Calculated properties

Nb3Mo3Al2 (Pmm2), +1.6% uniaxial strain along [100] / r2SCAN / longest center-to-vertex distance in the Al coordination polyhedron 2.870 Å / mean transverse normal strain -0.375 %
rhombohedral Nb2Ge3C5 (R3m) / PET-OMAD-S (machine-learned potential) / lowest optical phonon frequency at Γ (imaginary shown as negative) 65.23 1/cm
CdCl2 (R-3m), -0.75% biaxial strain in the (0001) plane / rev-vdW-DF2 / computed bandgap 3.32 eV [experimental value: unstrained CdCl2 (R-3m): band gap = 6.4 eV (single crystal, near-normal-incidence reflectance)]
rhombohedral barium titanate (R3m), -0.8% axial strain in the [0001] direction / PBEsol (remark: doubtful) / electron band mass 0.96 mₑ [experimental value: unstrained BaTiO3 (phase not stated): electron mass = 10 m_e (smallest effective mass, slightly oxygen-deficient)]
trigonal Hg6S3Te2Se (P31m) / PBE / lowest optical phonon frequency at Γ (imaginary shown as negative) 18.39 1/cm
cubic MnCd (Pm-3m) / LDA / magnetic moment per atom 0.00 μB per atom
Cu6S4SeTe (P3m1) / MACE-MPA-0 (machine-learned potential) / B0 66 GPa
monoclinic Ge3Si7 (Cm), under biaxial strain of +1% in the (100) plane / Tersoff (force field) / E_strain 2.394 meV/atom / average in-plane stress (tensile positive) 1.827 GPa
tetragonal In2AsSb (P-4m2) / PET-OMat-S (machine-learned potential) / average volume per atom 33.0 Å^3/atom
In4GaSb3As2 (Imm2) / PBE / formation energy from the elements -0.18 eV/atom
tetragonal Li2SrGeS4 (I-42m), under biaxial strain of +1.6% in the (001) plane / LDA (remark: without LO-TO splitting) / highest-frequency Γ mode without LO–TO splitting 389 1/cm
monoclinic GeSi3O8 (P2/m), under biaxial strain of -1% in the (010) plane / PBEsol / electron band mass 0.47 mₑ
rhombohedral LaLi6Sc (R-3m) / LAK (remark: doubtful: it includes the strain energy of another functional's geometry) / formation energy from the elements 0.21 eV/atom
rhombohedral perovskite cesium germanium bromide, under biaxial strain of -2% in the (0001) plane / PBE / length of lattice vector a 7.885 Å / calculated density 3.863 g/cm3 / mean distance to the closest neighbouring atom 2.840 Å / shortest Ge–neighbor distance in the first coordination shell 2.562 Å / longest center-to-vertex distance in the Ge coordination polyhedron 2.562 Å [experimental value: unstrained CsGeBr3 (R3m): a = 7.899, c = 9.998 Å (powder X-ray diffraction)]
monoclinic GeSSe (Cc), -3% axial strain in the [001] direction / PBEsol / computed smallest valence-to-conduction band gap at the same k-point 1.986 eV
monoclinic CPb2O6 (C2) / PBEsol / mean bond length between the Pb site and its 4 nearest neighbours 2.171 Å
monoclinic hafnium titanate (P21/c), +4.5% [001]/[010] shear strain / PBE / electron band mass 1.06 mₑ
rock-salt lead telluride / PBE / computed smallest valence-to-conduction band gap at the same k-point 0.833 eV [experimental value: smallest direct gap = 0.32 eV (rocksalt, 300 K)]
monoclinic PtNi3SiGe3 (Pm) / PBE / B0 136 GPa
tetragonal Sc3In2N5 (I4/mmm), under biaxial strain of +1% in the (001) plane / PBE / lowest optical phonon frequency at Γ (imaginary shown as negative) 98.75 1/cm
Ge3Si (C2/m) / PBE / average volume per atom 23.1 Å^3/atom
Zn2PBr, 2D form, uniaxial Δa/a0 = +1.5%, with a the shortest lattice vector / PBEsol / E_strain 1.151 meV/atom / σ2D (uniaxial, tensile positive) 0.788 N/m
La3YAl4O12 (Im-3m), at 3 GPa / PET-OMat-S (machine-learned potential) (remark: without LO-TO splitting) / highest-frequency Γ mode without LO–TO splitting 754 1/cm
HfPdSe4 (P2/m), on the lattice of HfPdTe4 / rev-vdW-DF2 / computed bandgap 0.00 eV